With LAK, we obtain for Na3SbO3 (I-43m) (external pressure of 6 GPa) a calculated VBM–CBM gap of 3.44 eV.
With GGA-PBE, we obtain for Mo7CrN8 (Cm) (-0.5% biaxial strain in the (001) plane) an average volume per atom of 9.8 Å^3/atom.
Calculations on Ta2Co (I4/mcm) with MS2 (remark: doubtful: it includes the strain energy of another functional's geometry) yield a formation energy per atom of -0.23 eV/atom.
Calculations on GaSnN2 (R-3m) (external pressure of 7.5 GPa) with r2SCAN+rVV10 yield an average volume per atom of 11.3 Å^3/atom.
With GGA-PBEsol, we obtain for BaSr2Ti3O9 (P-3m1) a lattice parameter along the a axis of 5.543 Å, a unit-cell edge length c of 6.782 Å, a ρ of 5.522 g/cm3, a mean NN distance of 2.116 Å, a smallest first-neighbour distance of strontium of 2.732 Å and a distance from strontium to the furthest atom in its first coordination sphere of 2.781 Å.
Calculations on MnCoNi6 (C2/m) with GGA-PBEsol yield a net magnetic moment μ of 1.08 μB/atom.
With DFT-LDA, we obtain for CaAg2GeO4 (I-42m) (ε_[100] = +2.4%, uniaxial) a calculated min. direct gap of 0.302 eV.
With DFT-LDA, we obtain for Ti2IrNiSi2 (P2_1/m) (ε_[001] = +1.5%, uniaxial) (remark: doubtful: it includes the strain energy of another functional's geometry) an E(ε) − E(0) of 7.461 meV atom⁻¹.
With PBEsol0, we obtain for Ru4GeSi3 (R3) (ε_[0001] = +4.5%, uniaxial) (remark: doubtful: the k-points may have missed a band edge, or a crossing of bands) a calculated VBM–CBM gap of 1.20 eV.
Calculations on MgHg3Sn2Se8 (C2) with PET-OMAD-S+D3(BJ) (machine-learned potential) (remark: without LO-TO splitting) yield an ω_max(Γ) of 303 cm-1.
With WC, we obtain for Li2PbNAs (P4/mmm) a calculated VBM–CBM gap of 0.00 eV.
Calculations on TiGe2O6 (C222) (at 5 GPa) with PET-OMat-S (machine-learned potential) yield an average volume per atom of 17.1 Å^3/atom.
Calculations on cubic CsSnBr3 with GGA-PBEsol yield a Poisson's ratio (Voigt–Reuss–Hill average) of 0.310, a polycrystalline longitudinal sound velocity of 2.878 km s⁻¹, an aggregate shear-wave velocity VS of 1.511 km s⁻¹, a θD^el of 149.5 K and a hole effective mass (harmonic mean over directions) of 0.040 m_e.
Calculations on Li2TaNbO6 (R3) (+4.5% uniaxial strain along [1-100]) with GGA-PBEsol yield a unit-cell edge length c of 13.66 Å, a ρ of 5.904 g/cm3, a mean NN distance of 1.931 Å, a smallest first-neighbour distance of lithium of 2.041 Å, a distance from lithium to the furthest atom in its first coordination sphere of 2.362 Å and a mean transverse strain ε_trans of -0.876 %.
With r²SCAN, we obtain for FePdNi2 (R3m) an electronic DOS in a window of about ±0.2 eV centered on the Fermi energy of 0.927 states/eV per atom, a mean Fermi velocity ⟨vF⟩ of 3.394 10⁵ m/s, a near-EF spin polarization of -69.95 % and a maximum local spin moment of 2.991 μB.
Calculations on Ga5P3As2 (R3m) with GGA-PBEsol yield a formation energy per atom of -0.36 eV/atom.
With DFT-LDA, we obtain for Al5InSb6 (P31m) (-1% isotropic strain within the (0001) plane) an average volume per atom of 29.1 Å^3/atom.
Calculations on wurtzite ZnO (-0.75% isotropic strain within the (0001) plane) with revTPSS yield a calculated VBM–CBM gap of 0.68 eV. Measurements on unstrained ZnO (P63mc) find a band gap of 3.2 eV (bulk).
Calculations on W3MoO12 (I4mm) with MACE-MPA-0 (machine-learned potential) yield an average volume per atom of 14.5 Å^3/atom.
With GGA-PBE, we obtain for Rb5CuSe3 (P-62m) (+2% biaxial strain in the (11-20) plane) an electron effective mass m* of 0.22 m_e.
With optB88-vdW, we obtain for ZrHfSiN (R3m) an electronic DOS in a window of about ±0.2 eV centered on the Fermi energy of 0.443 states/eV per atom and a mean Fermi velocity ⟨vF⟩ of 5.827 10⁵ m/s.
Calculations on YAl3O6 (C2/m) (+1.5% biaxial strain in the (001) plane, other dimensions held) with revPBE yield a calculated min. direct gap of 4.286 eV.
Calculations on Mg2WB6 (P6/mmm) (+1% biaxial strain in the (0001) plane) with GGA-PBEsol (remark: doubtful) yield an E(ε) − E(0) of 3.473 meV atom⁻¹.
Calculations on GeZnSSe (P-6m2) (at 6 GPa) with rev-vdW-DF2 yield an average volume per atom of 22.5 Å^3/atom.
Calculations on RbKCr2F8 (Pmmn) with PBE+U yield a formation energy per atom of -3.10 eV/atom.
Calculations on InGaN2 (P3m1) (-2.4% isotropic strain within the (0001) plane) with GFN1-xTB (tight binding) yield an E(ε) − E(0) of 8.919 meV atom⁻¹ and a half-trace of the in-plane stress tensor (compression negative) of -4.161 GPa.
With rev-vdW-DF2, we obtain for body-centered cubic Rb an average volume per atom of 87.0 Å^3/atom. Experiment gives Rb (Im-3m) a volume of 88.37 Å³/atom (77 K, diffraction).
Calculations on CaF2-type PtAl2 with GGA-PBEsol yield a minimum optical phonon frequency ω_min at the Γ point (imaginary modes negative) of 239.1 cm-1.
Calculations on TaNbN2 (C2) with PET-OMat-S+D3(BJ) (machine-learned potential) yield an average volume per atom of 10.8 Å^3/atom.
With GGA-PBEsol, we obtain for CdInAlO4 (R3m) ((0001) plane strained biaxially by +1.5%, remaining dimensions unchanged) an electron effective mass m* of 0.20 m_e.
Calculations on GeSiC2 (P-6m2) (+1% strain along the [0001] axis, no transverse cell relaxation) with HSE06@PBE yield a calculated min. direct gap of 2.339 eV.
With GGA-PBE, we obtain for fcc Ni (+1.6% isotropic strain within the (111) plane) a net magnetic moment μ of 0.62 μB/atom. In experiments on unstrained Ni (fcc, Fm-3m), the saturation moment per atom is 0.61 μB (0 K).